Simulation summary

[DFT (PBE)] rutile MgF2 in P42/mnm, Ag substituting for Mg, under +1.5% of biaxial strain in the (001) plane, 1 in 8: computed widest gap near the Fermi level = 4.226 eV, computed gap between filled and empty levels = 0.000 eV [lab value: undoped MgF2 (P42/mnm): band gap = 12.4 eV (reflectance)]